[PBE] Ir2 O8 Ru1 W1 (Cmmm), -0.5% biaxial strain parallel to (010): density of states within about 0.4 eV of the Fermi level = 0.385 states/eV per atom, energy relative to the unstrained cell = 1.243 meV/atom, mean in-plane stress, positive in tension = -3.260 GPa
[PBE] LaB12Pb (P4/mmm), +1% biaxial strain in the (001) plane: calculated band gap = 0.00 eV
[rigid-ion Morse (force field)] Ba2 O6 Ti1 Zr1 (Pmm2), at a pressure of 3 GPa (remark: doubtful): volume = 13.6 Å³ per atom
[PBE] Al1 Co1 Ru1 Ta1 (P4mm), +1.5% biaxial strain parallel to (001): volume = 14.2 Å³ per atom
[SevenNet-l3i5 (machine-learned potential)] cubic PbTiO3 (Pm-3m), started as Pmmm: energy of formation = -2.29 eV per atom [expt.: PbTiO3 (P4mm): formation enthalpy = -1191 kJ/mol (single crystal, 298 K, Knudsen effusion mass spectrometry with DSC heat capacities)]
[PBEsol] In1 Pd5 (Pmm2), fixed Ag5In cell: mean distance to the nearest neighbour = 2.805 Å, mean distance from the Pd site to its 12 nearest neighbours = 2.903 Å
[PBEsol] Mn1 Mo1 N2 (P-6m2), at a pressure of 9 GPa: lattice constant a = 2.791 Å, lattice constant c = 10.42 Å, density = 8.449 g/cm³, mean distance to the nearest neighbour = 2.049 Å, shortest distance from N to its first shell of neighbours = 2.019 Å, longest distance from N to its first shell of neighbours = 2.120 Å
[GFN1-xTB (tight binding)] ordered Ge0.25Si0.75 (Pmc2_1), +4.5% [001]/[100] shear strain: energy relative to the unstrained cell = 4.572 meV/atom, shear stress = 1.433 GPa
[PET-MAD-S 1.6 (machine-learned potential)] wurtzite HgTe (P6_3mc), at a pressure of 0.5 GPa: volume = 35.2 Å³ per atom [expt.: HgTe (F-43m) at ambient pressure: volume = 33.85 Å³/atom (diffraction)]
[MACE-MPA-0 (machine-learned potential)] Mo2 N3 W1 (Cmc2_1): lowest optical phonon at the zone centre (negative if imaginary) = 110.7 cm⁻¹
[LDA] ilmenite-type MgGeO3, at a pressure of 2.5 GPa: volume = 9.4 Å³ per atom [expt.: MgGeO3 (R-3) at ambient pressure: volume = 9.67 Å³/atom (diffraction)]
[PBEsol] white tin (Sn): resistivity times mean free path, ρλ (in the basal plane) = 7.760 10⁻¹⁶ Ω m², resistivity times mean free path, ρλ (along c) = 9.223 10⁻¹⁶ Ω m²
[PET-OMAD-S (machine-learned potential)] Al2 N1 P1 (P3m1): volume = 15.0 Å³ per atom
[WC] Ba1 Bi2 Pb1 (P4/mmm): energy of formation = -0.50 eV per atom
[PET-OMAD-S (machine-learned potential)] Ti3Al5 (Pmmm): volume = 15.6 Å³ per atom
[PET-OMat-S (machine-learned potential)] Pt1 Si1 V1 (P-62m) (remark: not the ground state): energy of formation = -0.62 eV per atom